DFT results

Zn₄CoHf₅ in P4/mmm, (1 1 0) face, 4.6 Å thin film by DFT (r2SCAN) => mean distance to the nearest neighbour 2.676 Å, distance between the film's outermost nuclei 2.611 Å, shortest distance between two atoms 2.437 Å
Pb2Cd2S3Te in P1, neutral S vacancy (site 2 of 3), 32-atom cell, from the pure elements by DFT (r2SCAN) => formation energy 2.36 eV
Ni3Ti-type Pd₃Ti, Ti-site Pb (PbTi) (site 2 of 2), on 1 of 12 sublattice sites by PET-OMAD-S (machine-learned potential) => substitution energy 1.57 eV
Ga2TeSe in Pnma, sheet, 2 layers by r2SCAN+rVV10 => computed smallest direct gap 1.578 eV; vs lab value: GaTe0.5Se0.5 (alloy, monoclinic, C2/m): band gap = 1.8 eV (nanostructure, photoluminescence)
RhIrY₂ in P4/mmm, Rh-site Pt (PtRh), on 1 of 8 sublattice sites by DFT-PBEsol => density of states within about 0.4 eV of the Fermi level 0.428 states/eV per atom
Sn₂Pb₃Se₄Te in R3m, (11-20) face, 6.5 Å thin film by DFT (LDA) => electron affinity 4.26 eV
SiS₂ in P2₁/c, Si-site Ga (GaSi), on 1 of 12 sublattice sites by r2SCAN+D3(BJ) => lattice constant a 6.226 Å, lattice constant b 7.744 Å, lattice constant c 5.865 Å, mean distance from the doped site to its 4 nearest neighbours 2.273 Å, change in volume per atom 0.024 %
AlGaIn₄Sb₆ in Pmm2, In-site Cd (CdIn) (site 2 of 4), on 1 of 8 sublattice sites by HSE03 => density of states within about 0.4 eV of the Fermi level 0.382 states/eV per atom
KMgCl3 in P4/mbm, neutral Cl vacancy (2-fold site), 40-atom cell by RS-DDH => computed widest gap near the Fermi level 4.699 eV, computed gap between filled and empty levels 2.449 eV, net spin moment of the cell 1 μB, largest spin moment on one atom 0.056 μB
Sr2SnPbH12 in R-3 by hybrid DFT (HSE06) (remark: doubtful: it includes the strain energy of another functional's geometry) => energy of mixing from SrPbH6 and SrSnH6 in the R-3 structure 0.879 meV/atom
Sn₂InPd₃ in C2/m, In-site Cd (CdIn), on 1 of 6 sublattice sites by DFT (r2SCAN) => substitution energy 0.45 eV
hexagonal FeGe in P6/mmm, (10-11) face, 4.8 Å thin film by HSE12s => magnetic moment 1.39 μB per atom
Ag₂S₃ in Fdd2, (0 1 0) face, 12.3 Å thin film by vdW-DF2 => ionization energy 5.87 eV
tetradymite (Bi2Te2S) in R-3m, P substituting for Te, 1 in 14 by r2SCAN+D3(BJ) => lattice constant a 4.233 Å, lattice constant c 30.11 Å, mean distance from the doped site to its 3 nearest neighbours 2.696 Å, change in volume per atom -2.169 %
ordered Mg₀.₄Cd₀.₆S₀.₈Se₀.₂ in R3m, (11-20) face, 8.2 Å thin film by DFT-PBEsol => electron affinity 4.02 eV
LaPd4Zn8 in C2/m, Cd substituting for Zn (14-fold site), 1 in 16 by r2SCAN+rVV10 => substitution energy 0.11 eV